{"formula": "Br2 Lu1 S2 Sc1", "sg": "Pmm2, orthorhombic", "xc": "MS-B86bl", "remark": "doubtful: it includes the strain energy of another functional's geometry", "formation energy [eV atom⁻¹]": -1.90}
{"formula": "Cl4 Hg1 In2 Pb1", "sg": "C2/m, monoclinic", "xc": "DFT-HSE06", "formation energy [eV atom⁻¹]": -0.88}
{"formula": "ScSb3Se4Te2", "sg": "Pm", "xc": "r2SCAN+D3(BJ)", "formation energy [eV atom⁻¹]": -0.65}
{"formula": "LaPt2Ga", "sg": "P63/mmc", "xc": "DFT-PBEsol", "formation energy [eV atom⁻¹]": -0.96}
{"formula": "Au1 Ca4 Pt1", "sg": "P4/mmm, tetragonal", "xc": "vdW-DF-C09", "formation energy [eV atom⁻¹]": -0.60}
{"formula": "Ga1 Pt1 U1", "sg": "P-62m, hexagonal", "xc": "SCAN+rVV10", "remark": "doubtful: it includes the strain energy of another functional's geometry", "formation energy [eV atom⁻¹]": -0.72}
{"formula": "Hg1 Pb3 Te4", "sg": "Pm-3m, cubic", "xc": "PET-OMat-S (machine-learned potential)", "formation energy [eV atom⁻¹]": -0.29}
{"formula": "Mg4HfAg5", "sg": "P4/mmm", "xc": "DFT-r2SCAN", "formation energy [eV atom⁻¹]": -0.14}
{"formula": "Mg3WN3", "sg": "Cmcm", "xc": "vdW-DF3-opt2", "remark": "doubtful: it includes the strain energy of another functional's geometry", "formation energy [eV atom⁻¹]": -0.78}
{"formula": "BaSrBi2O5", "sg": "Pnma", "xc": "MACE-MPA-0 (machine-learned potential)", "formation energy [eV atom⁻¹]": -2.11}
{"formula": "As1 Ca1 Se3", "sg": "P1, triclinic", "xc": "DFT-r2SCAN", "formation energy [eV atom⁻¹]": -0.90}
{"formula": "HfPd3", "sg": "R-3m", "xc": "DFT-PBEsol", "formation energy [eV atom⁻¹]": -0.88, "experimental value": "HfPd3 (P63/mmc): formation enthalpy -354 kJ/mol, or -0.9172 eV/atom (powder, direct synthesis calorimetry)"}
{"formula": "Ge1 Si2 Ti3 Zr3", "sg": "P-62m, hexagonal", "xc": "DFT-HSE06", "remark": "doubtful: it includes the strain energy of another functional's geometry", "formation energy [eV atom⁻¹]": -0.85}
{"formula": "B1 Mo1 W1", "sg": "P4/mbm, tetragonal", "xc": "DFT-HSE06", "remark": "doubtful: it includes the strain energy of another functional's geometry", "formation energy [eV atom⁻¹]": -0.31}
{"formula": "Sr2CaCr3Ni3P6", "sg": "F222", "xc": "DFT-PBEsol", "formation energy [eV atom⁻¹]": -0.82}
{"formula": "Ti3Ta2C4", "sg": "C2/m", "xc": "SevenNet-l3i5 (machine-learned potential)", "formation energy [eV atom⁻¹]": -0.83}